SOGGA11 run on Li₃Y₃Pd₂PtSi₃ (Cc, No. 9) finished: volume per atom = 16.9 Å^3/atom
SevenNet-l3i5 (machine-learned potential) run on Na₂CdBr₄ (Cmmm, No. 65), -1.5% uniaxial strain parallel to [001] finished: volume per atom = 30.7 Å^3/atom
PBEsol run on HfZrPt₂Pd₄ (P4/mmm, No. 123), under biaxial strain of -0.8% in the (110) plane finished: volume per atom = 15.5 Å^3/atom
PET-MAD-S 1.6+D3(BJ) (machine-learned potential) run on XeF3 (P21/c) finished: volume per atom = 18.1 Å^3/atom
HSE06 run on AgZnSeH (R-3m) finished: volume per atom = 17.3 Å^3/atom
r²SCAN+rVV10 run on Al₂CuGeO₅ (P3m1, No. 156) finished: volume per atom = 10.1 Å^3/atom
r2SCAN run on V₅Si (Cmmm, No. 65), under biaxial strain of -2% in the (001) plane finished: volume per atom = 12.9 Å^3/atom
r2SCAN run on Co₂PtPd (P4/mmm, No. 123), non-spin-polarized finished: volume per atom = 12.6 Å^3/atom
PBEsol run on TaRh₂Co (Ama2, No. 40) finished: volume per atom = 13.4 Å^3/atom
r2SCAN run on Co₄NiVS₈ (R3m, No. 160), under biaxial strain of +3% in the (0001) plane finished: volume per atom = 15.6 Å^3/atom
PBEsol run on InMn₂Rh₃ (P4/mmm, No. 123), +1.6% uniaxial strain parallel to [001] finished: volume per atom = 14.4 Å^3/atom
HSE06 run on omega-phase Ti, +1% uniaxial strain parallel to [0001] finished: volume per atom = 17.1 Å^3/atom; vs experiment: unstrained Ti (P63/mmc): volume = 17.64 Å³/atom (diffraction)
PET-MAD-S 1.6 (machine-learned potential) run on CdI₃ (C2, No. 5), under biaxial strain of +1.6% in the (100) plane finished: volume per atom = 46.1 Å^3/atom
PBEsol run on TiTaCo₅Pt (Pmm2, No. 25) finished: volume per atom = 11.9 Å^3/atom
rSCAN run on rock salt YTe finished: volume per atom = 29.2 Å^3/atom; vs experiment: volume = 28.30 Å³/atom (diffraction)
HSE06 run on Fe₂Cr₃O₁₂ (P2₁/c, No. 14) (remark: not the ground state) finished: volume per atom = 14.9 Å^3/atom
PBEsol run on Hg3ZnS2Te2 (P3m1) (remark: doubtful) finished: volume per atom = 28.3 Å^3/atom
PBEsol run on Ba₂MoO₅ (I4mm, No. 107) finished: volume per atom = 17.9 Å^3/atom
HSE06 run on Ba2InO3F (P4/nmm) finished: volume per atom = 17.4 Å^3/atom
PET-OMAD-S (machine-learned potential) run on Ga₄Al₃InAs₆P₂ (Cm, No. 8) finished: volume per atom = 22.8 Å^3/atom
MS-B86bl run on PtSiS (Pca2₁, No. 29) finished: volume per atom = 16.2 Å^3/atom
SevenNet-l3i5 (machine-learned potential) run on Cu2HgSnTe4 (Fmm2) finished: volume per atom = 31.2 Å^3/atom
PBEsol run on Y₃Sc₂SiTe₅ (C2/m, No. 12), under biaxial strain of -0.8% in the (010) plane finished: volume per atom = 28.0 Å^3/atom
PET-OMat-S+D3(BJ) (machine-learned potential) run on 3R-GaSe finished: volume per atom = 24.5 Å^3/atom; vs experiment: GaSe (P63/mmc): volume = 24.13 Å³/atom (diffraction)
PBEsol run on TiCuNiGa (F-43m) finished: volume per atom = 12.6 Å^3/atom
HSE06 run on Y₄Hf₃ (I4/mmm, No. 139), under biaxial strain of +3% in the (001) plane finished: volume per atom = 29.1 Å^3/atom
r2SCAN run on Ti₂MnAu₉ (P4/mmm, No. 123) finished: volume per atom = 17.3 Å^3/atom
r2SCAN run on GaAlN₂ (Cm, No. 8), under biaxial strain of +1.5% in the (100) plane finished: volume per atom = 11.2 Å^3/atom
r2SCAN run on Sc4AsS4 (C2/m), +4.5% uniaxial strain along [100] finished: volume per atom = 20.9 Å^3/atom
SevenNet-l3i5 (machine-learned potential) run on Cd3ZnTe4 (R3m) finished: volume per atom = 34.7 Å^3/atom
CHGNet 0.3.0 (machine-learned potential) run on high-temperature BaSiO₃, under biaxial strain of -3.6% in the (100) plane finished: volume per atom = 16.0 Å^3/atom
r2SCAN run on CaYCo (Cmcm), spins alternating (001) planes finished: volume per atom = 27.9 Å^3/atom